When CaF2 (Fm-3m) (-3% biaxial strain in the (001) plane, other dimensions held) is calculated with PBEsol, the calculated Eg is 7.47 eV. When unstrained CaF2 (Fm-3m) is measured, the band gap is 12.0 eV.
We ran HSE06@PBE on YInN₂ (No. 164) (under an applied pressure of 4 GPa) and found that its calculated Eg is 1.91 eV.
We ran PBEsol on CaPt₂Al₉ (No. 191) (+2% (0001) biaxial strain) and found that its calculated Eg is 0.00 eV.
We ran HSE06@PBE on SnSi₁₁ (No. 8) and found that its calculated Eg is 0.87 eV.
When PbBi₂TiO₆ (No. 146) (under biaxial strain of +2% in the (0001) plane, other dimensions fixed) is calculated with PBEsol, the calculated Eg is 2.04 eV.
We ran HSE06@PBE on 4H-SiC (-1.2% (0001) biaxial strain) and found that its calculated Eg is 3.08 eV. When unstrained SiC (4H, P63mc) is measured, the band gap is 3.3 eV (approximate).
We ran rev-vdW-DF2 on Nb₂WMoSe₈ (No. 44) and found that its calculated Eg is 0.00 eV.
We ran PBE+SOC on NiAs-type BaO (under biaxial strain of +1% in the (0001) plane, other dimensions fixed) and found that its calculated Eg is 2.35 eV. Measurements on unstrained BaO (Fm-3m) find a band gap of 4.2 eV (single crystal).
When ordered Al₀.₅In₀.₅N (No. 10) (ordered P2/m structure with 56% unlike-atom pairs) is calculated with PBE0@PBE, the calculated Eg is 3.52 eV. When Al0.5In0.5N (alloy, wurtzite, P63mc) is measured, the optical gap is 2.56 eV (film, sputtered on sapphire, degenerate n-type 10^20-10^21 cm-3, Burstein-Moss shifted).
We ran HSE06@PBE on GeHf₅N₈ (No. 216) and found that its calculated Eg is 1.84 eV.
When PbV₂O₆ (No. 12) is calculated with HSE06, the calculated Eg is 3.30 eV. As measured, PbV2O6 (Pnma) has a band gap of 2.6 eV.
We ran PBE0 on Cu2PbO2 (C2/c) and found that its calculated Eg is 2.40 eV. In experiments on it, the band gap is 1.7 eV (powder, optical measurement).
We ran PBE on Cd₄Zn₄STe₇ (No. 8) (-2% (100) biaxial strain) and found that its calculated Eg is 0.43 eV.
We ran LAK on Sc₂AlN₃ (No. 71) and found that its calculated Eg is 1.14 eV.
We ran HSE06@PBE on Ga₅AlP₆ (No. 6) (-3% (001) biaxial strain) and found that its calculated Eg is 1.86 eV.
We ran WC on SrAl₂GeO₆ (No. 123) (under an applied pressure of 2 GPa) and found that its calculated Eg is 0.00 eV.
We ran GW (G₀W₀@PBE) on Ba2ZrTiO6 (P4mm) and found that its calculated Eg is 3.91 eV. Measurements on Ba2ZrTiO6 (alloy, Pm-3m) find a band gap of 3.3 eV (diffuse reflectance).
When Mg2Cd2CaZnO6 (Cm) is calculated with HSE06@PBE, the calculated Eg is 2.75 eV.
When ordered In₀.₅Ga₀.₅N (No. 160) is calculated with LAK, the calculated Eg is 0.88 eV. In the lab, In0.5Ga0.5N (alloy, wurtzite, P63mc) shows a band gap of 1.75 eV (film, 295 K, optical absorption).
We ran HSE06@PBE on cubic ZnS and found that its calculated Eg is 3.40 eV. Measurements on it find a band gap of 3.8 eV (zincblende, direct).
When NaInS2 (R-3m) (on the lattice of NaBiS2) is calculated with mBJ, the calculated Eg is 2.91 eV. Measurements on unstrained NaInS2 (R-3m) find a band gap of 2.3 eV.
We ran r2SCAN on SrHf₃O₆ (No. 123) (using the SrTi₃O₆ cell parameters) and found that its calculated Eg is 0.00 eV.
When Ge₈S₂Se₅Te (No. 6) (-1% uniaxial deformation along [100]) is calculated with rev-vdW-DF2, the calculated Eg is 0.59 eV.
When Ta₂Si₄CGe₅ (No. 156) is calculated with PBEsol, the calculated Eg is 0.00 eV.